crystal & space group & theory & cell volume per atom [Å3/atom] & lab value \\
\hline
tetragonal Rb2Se4SnZn & I-42m & r²SCAN & 29.7 & - \\
L10 CoNi & - & r²SCAN & 10.6 & - \\
trigonal Al2N4OSiW & P3m1 & r2SCAN+rVV10 & 10.3 & - \\
tetragonal Al14GeTa2Zn3 & P4/nmm & r²SCAN & 15.8 & - \\
tetragonal BeTe2Zn & I-42d & HSE06+D3 & 24.2 & - \\
PbSn2GeTe4 & Cm & r2SCAN+rVV10 & 31.4 & - \\
cubic Cr3CsNi2O12Rb & P2_13 & r2SCAN+U & 14.6 & - \\
wurtzite MgO & P63mc & r2SCAN0 & 11.6 & MgO (Fm-3m): volume = 9.44 Å³/atom (diffraction) \\
TlSe-type InSe2Tl & - & r²SCAN & 28.9 & volume = 27.77 Å³/atom (diffraction) \\
monoclinic FO2V & P2_1/c & r²SCAN & 14.0 & - \\
InGa2Se4 & Cc & r²SCAN & 27.8 & - \\
Zr2Nb4In & P4/nmm & r2SCAN+rVV10 & 19.9 & - \\
orthorhombic ordered Cd0.15Zn0.85O & Pmm2 & HSE & 12.5 & - \\
tetragonal H2LiPd & P4/mmm & r²SCAN & 8.8 & - \\
B4 OZn & - & HSE & 11.9 & volume = 11.90 Å³/atom (293 K, diffraction) \\
hexagonal HfP & P-6m2 & GGA-PBEsol & 17.9 & - \\
trigonal C3ScZr2 & P-3m1 & r²SCAN & 14.2 & - \\
rhombohedral Bi2Li5MgSbSr & R3m & r2SCAN+rVV10 & 23.0 & - \\
hexagonal LaP & P6_3/mmc & r²SCAN & 28.1 & LaP (Fm-3m): volume = 27.18 Å³/atom (diffraction) \\
tetragonal Hf3O16ThZr4 & I-4m2 & HSE & 11.6 & - \\
trigonal Pt5Te6 & P-31c & r2SCAN+D4 & 23.1 & - \\
orthorhombic AtI & Cmc2_1 & r2SCAN+D4 & 49.8 & - \\
FeRu5B12 & Pmm2 & r²SCAN & 8.8 & - \\
trigonal Al3Hf2Sc4Tc3 & P-3m1 & r²SCAN & 18.1 & - \\
orthorhombic Ge4Nd4PbSnZn12 & Pmm2 & r²SCAN & 19.7 & - \\
orthorhombic Ge3Sc & Cmcm & r²SCAN & 18.5 & - \\
hexagonal Ga3NiTa5 & P6_3/mcm & r²SCAN & 15.9 & - \\
rhombohedral AsBiTe3 & R3m & r2SCAN+rVV10 & 31.6 & - \\
cubic NbSc & Pm-3m & r²SCAN & 21.2 & - \\
monoclinic ordered Hg0.5Cd0.5AsP & Pc & r2SCAN+rVV10 & 24.8 & - \\
rhombohedral AcCdOP & R-3m & r²SCAN & 22.4 & - \\
hexagonal Al3Hf5N & P6_3/mcm & r²SCAN & 17.6 & - \\